compound  symmetry  system  theory  remark  result  lab value
monoclinic BeMg2Se4Sn  No. 12  -  r2SCANh  -  calculated minimum direct band gap 2.079 eV  -
rhombohedral C3Ti2V2  No. 160  under biaxial strain of -1% in the (0001) plane  r2SCAN  -  atomic volume 10.5 Å³/atom  -
La4Ni3O8  I4/mmm  -  PBEsol  -  atomic volume 13.2 Å³/atom  volume 13.72 Å³/atom (diffraction)
tetragonal CoPt12Rh3  No. 123  -  MACE-MPA-0 (machine-learned potential)  without LO-TO splitting  highest Γ-point phonon frequency 192 cm-1  -
Ba2CdSe2F2  P-4m2  -  LDA  -  calculated minimum direct band gap 1.662 eV  -
cubic Br6Cs2KMo  No. 225  -  r2SCAN+rVV10  -  magnetization M 0.30 μ_B/atom  -
tetragonal Ag4MgPd4  No. 139  under biaxial strain of +3% in the (110) plane  PBEsol  -  atomic volume 15.8 Å³/atom  -
tetragonal InLa2Ni2  No. 127  under biaxial strain of +3.6% in the (100) plane  SCAN  -  density of states within about 0.2 eV of the Fermi energy 0.741 states/eV per atom  -
BAl6As6Sb  R3m  on the lattice of BAl6P6Sb  r2SCAN  -  density of states within about 0.4 eV of the Fermi energy 0.055 states/eV per atom  -
tetragonal AsFeO6Sr2  No. 87  magnetic moments reversed on every other (101) plane  GW (G₀W₀@r2SCAN)  doubtful: differences from other cells or methods may come from unequal k-meshes, smearings or other settings  strong-absorption edge at α = 10 × 10⁴ cm⁻¹ 4.026 eV; spectral reflectance at 589 nm 15.95 %; refractive index at a wavelength of 589 nm 2.330; refractive index at a wavelength of 193 nm 1.719; imaginary part of the refractive index at 193 nm 0.828  -
rhombohedral ordered Cd0.4Zn0.6Se0.6Te0.4  No. 160  -  PBEsol  -  atomic volume 26.9 Å³/atom  -
monoclinic O2Te  No. 15  -  HSE06+D3  -  calculated minimum direct band gap 4.722 eV; hole eff. mass (directional harmonic avg.) 1.032 m0  O2Te (alpha-O2Te (paratellurite), P41212): smallest direct gap 3.79 eV (powder, diffuse reflectance spectroscopy)
Zr3Ti2VCu2  C2  -  r2SCAN  -  average nearest-neighbor distance at the 12-coordinate Cu site 2.906 Å  -
Ni3PdAu4Bi8  P-3m1  -  PET-OMat-S (machine-learned potential)  -  heat of formation -0.09 eV/atom  -
rhombohedral BiC3LuN6  No. 146  under biaxial strain of -1% in the (0001) plane  r2SCANh  -  calculated band gap 3.80 eV  -
tetragonal Fe5GaSn2  No. 123  -  SevenNet-0 (machine-learned potential)  -  atomic volume 14.0 Å³/atom  -
rock-salt SeY  No. 225  +1.6% [001] uniaxial strain  LAK  -  atomic volume 25.1 Å³/atom  unstrained SeY (Fm-3m): volume 23.76 Å³/atom (diffraction)
Ba3SrAu2O  C2/m  -  PBEsol  -  a-axis lattice constant 7.183 Å; cell parameter along the b axis 16.64 Å; lattice parameter c 4.904 Å; crystal density 7.041 g/cm3; mean nearest-neighbour distance 2.832 Å  -
monoclinic Ag2CdSSe3Sn  No. 8  -  HSE06  -  calculated band gap 0.84 eV  -
tetragonal In2Ta3V3  No. 107  -  r2SCAN  -  atomic volume 17.1 Å³/atom  -
rhombohedral ordered Ga0.375Al0.625P0.125As0.875  No. 160  under 1.5 GPa pressure  MVS  -  hole eff. mass (directional harmonic avg.) 0.348 m0  -
cubic AsLi3Se4  No. 215  -  MS2  doubtful: it includes the strain energy of another functional's geometry  heat of formation -0.74 eV/atom  -
tetragonal CdU  No. 123  -  HSE06  doubtful: it relaxed to a cell whose proportions differ from the given one's by over 8%  calculated band gap 0.00 eV  -
trigonal PtS8Sn2V  No. 164  -  r2SCAN+rVV10  -  heat of formation -0.65 eV/atom  -